DFT results

Task: estimate the PET-OMat-S (machine-learned potential) result for ordered MgGeP<sub>0.5</sub>Sb<sub>0.5</sub>As in No. 5.
Answer: incompressibility 50 GPa

Q: What does GGA-PBEsol give for AcZn2VN4 in I-42m?
A: The incompressibility is 145 GPa.

Q: What does HSE03 give for a freestanding sheet of ordered SnS<sub>0.25</sub>Se<sub>1.75</sub> in No. 8 (2 layers thick)?
A: The computed bandgap is 1.3 eV.

Task: estimate the r²SCAN result for AuBi<sub>2</sub>Y in No. 12.
Answer: unit cell dimension a 6.515 Å, cell parameter along the b axis 6.515 Å and cell length c 10.44 Å

Task: estimate the r²SCAN result for As substituting for Te (site 1 of 2) in Cd5Se3Te2 in Cm (1 in 6) (remark: doubtful: the moment doesn't fit the electron count, so bands are partly filled on this k-mesh).
Answer: computed largest spacing between adjacent energy levels near the Fermi level 0.320 eV and computed energy gap between occupied and unoccupied states 0.000 eV
Measurements on CdSe0.6Te0.4 (hexagonal, P63mc) find a band gap of 1.55 eV (film, optical absorption).

Task: estimate the DFT-LDA result for Zr substituting for Nb in 2H-NbSe2 in P63/mmc (1 in 8) (remark: doubtful: the cells may differ in a second way, such as a distortion that only some of them made, so their differences needn't come from the stated change).
Answer: density of states within about 0.4 eV of the Fermi energy 0.668 states/eV per atom

Q: What does GGA-PBEsol give for Sn substituting for Al in Sc3Zn8Al in R3m (1 in 4)?
A: The substitution energy is 0.1 eV.

Task: estimate the HSE result for CoFe<sub>2</sub> (10-10) in No. 164 (10.3 Å thick film).
Answer: total magnetic moment per atom 2.6 μB/atom

Q: What does r2SCAN+SOC give for Hf<sub>2</sub>Sn<sub>3</sub>Ti<sub>3</sub>Zr in No. 38?
A: The formation energy is -0.4 eV/atom.

Task: estimate the PET-MAD-S 1.6 (machine-learned potential) result for La<sub>3</sub>Pt<sub>8</sub>Sc<sub>4</sub>Y in No. 139.
Answer: isotropic shear modulus μ (Hill approximation) 27.98 GPa, VRH Young's modulus 76.85 GPa, highest Gamma-point phonon wavenumber of the calculated cell 247.3 cm⁻¹, ΔE<sub>mix</sub> vs. P4/mmm YScPt<sub>2</sub> and P4/mmm LaScPt<sub>2</sub> 7.995 meV per atom, Poisson's ratio ν<sub>H</sub> in the Hill approximation 0.374 and v<sub>L</sub> (polycrystal) 3.482 km/s

Q: What does MACE-MPA-0+D3(BJ) (machine-learned potential) give for CaCsH<sub>4</sub>Rb in No. 63?
A: The shear sound speed (polycrystalline) is 2.147 km/s and the elastic-constant Debye temperature T<sub>D</sub> is 256.3 K.

Task: estimate the MACE-MPA-0 (machine-learned potential) result for NiPtRhW in No. 119 (remark: without LO-TO splitting).
Answer: ω<sub>max</sub>(Γ) 219 cm⁻¹

Q: What does r²SCAN give for wurtzite CdSe (10-10) (3.7 Å thick film)?
A: The E<sub>vac</sub> − E<sub>CBM</sub> is 3.7 eV.
In experiments on CdSe (P63mc), the electron affinity is 4.95 eV (approximate value).

Task: estimate the GGA-PBEsol result for Li<sub>2</sub>MgS<sub>4</sub>Zr in No. 10 (remark: doubtful).
Answer: static dielectric constant ε<sub>0</sub> 29

Task: estimate the GGA-PBEsol result for CsF<sub>6</sub>I in No. 148.
Answer: formation energy -2.0 eV/atom

Q: What does SG4 give for BiInMg (110) in No. 216 (7.4 Å thick film)?
A: The surface energy per unit area is 0.5 J/m^2.